First-principles data

The (10-11) surface of Ti3BeB5 [P-62m] was studied in r2SCAN meta-GGA, where its surface energy γ equals 3.60 J m⁻².

AgAuInGaTe3Se [P1] (temperature: 900, bands: hse06, carriers: holes, doping: 19) was studied in strained cells' levels (r2SCAN, without spin-orbit coupling), where its hole deformation potential equals 1.9 eV.

Within HSE06 hybrid DFT, AsBrCd$_2$ [Pmc2$_1$, no. 26] is found to have a computed band gap of 1.71 eV.

ZnYO$_2$F [R3m] was studied in r2SCAN meta-GGA, where its ΔH$_f$ equals -3.03 eV per atom.

Within r2SCAN meta-GGA, manganese(II) fluoride (MnF$_2$) [Pa$\bar{3}$] is found to have a maximum atomic magnetic moment μ$_{max}$ of 4.26 μB, a J$_s$ of 0.00 T and an energy of the lowest non-ferromagnetic order relative to the ferromagnetic state of -24 meV per magnetic atom. When MnF2 (rutile, P42/mnm) is measured, the ordered moment is 5 μB (for Mn).

Be$_2$GeSiP$_4$ [Pc] was studied in r2SCAN meta-GGA, where its bulk modulus K equals 95 GPa.

PtNiO$_4$ [P2/m] (spin-restricted) was studied in r2SCAN+U, where its computed band gap equals 0.00 eV.

Within r2SCAN meta-GGA, HgNbO3 [P41212] is found to have an atomic volume of 15.1 Å³/atom.

Within DFT (PBEsol), Be$_3$Ru$_2$Ge [P4/mmm] is found to have a volumetric mass density of 7.60 g/cc, an energy above the lowest-energy combination of other phases of 230 meV atom⁻¹ and a density of states at the Fermi energy of 0.33 per eV per atom.

MgZnO2 [I41/amd] (wavelength: 193, thickness: 1200, diameter: 40, bias: 3, gap: HSE06, bands: semilocal) was studied in AMSET (on r2SCAN's bands), where its electron mobility (μ$_e$) in the PD equals 198.5 cm²/(V s) and its mobility μ$_p$ of holes in the photodiode material equals 41.7 cm²/(V s).

Ba$_2$Se$_3$ [I4$_1$md] was studied in r2SCAN+rVV10, where its atomic volume equals 31.7 Å³/atom.

Within r2SCAN meta-GGA, BaNbO3 [P63/mmc] is found to have a ΔH$_f$ of -3.08 eV per atom.

Zn$_2$Pt$_3$Ba [P6/mmm] was studied in r2SCAN, harmonic, where its minimum optical phonon frequency at q = 0 (r2SCAN, imaginary given as negative) equals 56 1/cm, its r2SCAN maximum zone-center phonon frequency without the nonanalytic correction equals 236 1/cm, its minimum r2SCAN phonon frequency at cell-doubling zone-boundary points (negative if imaginary) equals 48 1/cm, its most negative vibrational frequency with the r2SCAN meta-GGA (0 if all frequencies are real) equals 0 1/cm, its r²SCAN maximum phonon frequency ω$_{max}$ equals 249 1/cm and its ⟨ω$_{ph}$⟩ (r2SCAN) equals 122 1/cm.

InLi$_3$P$_2$ [P4$_2$/nmc] was studied in HSE06 hybrid DFT, where its atomic volume equals 17.8 Å³/atom.

TlFeO3 [Pnma] was studied in r2SCAN+U, where its net spin moment equals 0.00 μ_B/atom.

ZrSc$_3$N$_3$ [I$\bar{4}$3m] was studied in r2SCAN meta-GGA, where its root-mean-square band velocity at E$_F$ equals 2.48 10⁵ m/s, its unscreened plasma frequency along a equals 1.97 eV, its plasma frequency along the b axis equals 1.97 eV and its plasma frequency ω$_p$ along c equals 1.97 eV.

Within HSE06 hybrid DFT, GdYAl2O6 [Pmn21] is found to have a computed min. direct gap of 6.99 eV and a computed E$_{gap}$ with SO coupling of 6.78 eV.

Within r2SCAN meta-GGA, IrSr$_2$ [Fm$\bar{3}$m] is found to have a bulk modulus K of 41 GPa.

the IrReY$_2$CaH$_{12}$(11$\bar{2}$0) surface [R3m] was studied in r2SCAN meta-GGA, where its surface energy γ equals 0.90 J m⁻².

Within HSE06 hybrid DFT, ZnCd$_4$O$_5$ [R3m] is found to have a computed min. direct gap of 1.10 eV, a volumetric mass density of 6.41 g/cc and an energy above the lowest-energy combination of other phases of 60 meV atom⁻¹. In the lab, Cd0.8Zn0.2O (alloy, Fm-3m) shows an optical gap of 2.52 eV (film, Optical gap).

lutetium stannate (Lu$_2$Sn$_2$O$_7$) [Fd$\bar{3}$m] was studied in HSE06 hybrid DFT, where its computed band gap equals 4.46 eV.

Within DD-RSH-CAM with spin-orbit coupling, MgLi$_2$Se$_2$ [P4$_2$/nmc] is found to have a computed energy by which the lowest direct gap exceeds the band gap with the DD-RSH-CAM functional of 0.00 eV.

Within r2SCAN meta-GGA, BaRu4B4 [P42/n] is found to have an atomic volume of 13.1 Å³/atom.

Within r2SCAN meta-GGA, the ReRb$_3$O$_5$(11$\bar{2}$0) surface [P$\bar{3}$] is found to have a surface energy γ of 0.19 J m⁻².

SnZnCd$_2$Cs$_2$Sb$_4$ [C222] was studied in HSE06 hybrid DFT, where its atomic volume equals 38.9 Å³/atom.

MoNbO$_4$ [P2$_1$2$_1$2$_1$] was studied in r2SCAN+U, where its ΔH$_f$ equals -2.52 eV per atom.

Within r2SCAN meta-GGA, the Re$_2$PrSiC(001) surface [Cmcm] is found to have a surface energy γ of 2.19 J m⁻².

V$_3$Ca$_2$O$_8$ [C2/m] was studied in r2SCAN+U (remark: the magnetic order is undecided), where its net spin moment equals 0.23 μ_B/atom.

Te8S [C2] was studied in r2SCAN meta-GGA, where its ΔH$_f$ equals 0.01 eV per atom.

Within r2SCAN+U, Nb5V4O12 [Pm] is found to have a volumetric mass density of 5.89 g/cc, an energy above the lowest-energy combination of other phases of 151 meV atom⁻¹ and a density of states at the Fermi energy of 0.06 per eV per atom.

Within Boltzmann equation in r2SCAN, MgGeTeO$_6$ [P4$_2$nm] (temperature: 300, grain: 20) is found to have an isotropic average of the lattice thermal conductivity tensor at 300 K (Boltzmann transport, r2SCAN meta-GGA) of 23.53 W/m-K, a lowest directional κ$_L$ at 300 K (r2SCAN, phonon BTE) of 22.21 W/m-K, an anisotropy factor κ$_{lat}$(max)/κ$_{lat}$(min) at T = 300 K from the BTE with the r2SCAN meta-GGA of 1.18, an average phonon linewidth-to-frequency ratio at 300 K from the Boltzmann transport equation with r2SCAN of 0.81 %, an off-diagonal fraction κ$_{OD}$/κ$_L$ at 300 K (BTE, r2SCAN) of 1.52 % and an isotropically averaged lattice contribution to the thermal conductivity for a crystallite size of 20 nm at 300 K (DFT, r2SCAN) of 6.4 W/m-K.

Within r2SCAN meta-GGA, Tc$_4$MoSi$_3$ [C2/m] is found to have an atomic volume of 13.5 Å³/atom.